## Nb₂MoAlC₂ (space group P6₃mc)
r2SCAN results
unit-cell edge length a: 3.085 angstrom
unit cell dimension c: 18.98 angstrom
crystal density: 7.065 g/cm³
nearest-neighbor distance averaged over all atoms: 2.269 angstrom

## rhombohedral double perovskite Ba₂BiSbO₆
r2SCAN results
unit-cell edge length a: 6.080 angstrom
unit cell dimension c: 14.73 angstrom
crystal density: 7.409 g/cm³
nearest-neighbor distance averaged over all atoms: 2.186 angstrom
measured: a = 6.057, c = 14.781 Å (diffraction)

## Mg₃ZnSi₂O₈ (space group P-3m1)
r2SCAN results
unit-cell edge length a: 5.934 angstrom
unit cell dimension c: 4.782 angstrom
crystal density: 3.672 g/cm³
nearest-neighbor distance averaged over all atoms: 1.767 angstrom

## NbRh₂Hg (space group I4/mmm), +2% (001) biaxial strain
r2SCAN results
unit-cell edge length a: 4.229 angstrom
unit cell dimension c: 7.232 angstrom
crystal density: 12.82 g/cm³
nearest-neighbor distance averaged over all atoms: 2.782 angstrom
distance from niobium to the closest atom in its first coordination shell: 2.782 angstrom
largest Nb–ligand distance in the first coordination shell: 2.990 angstrom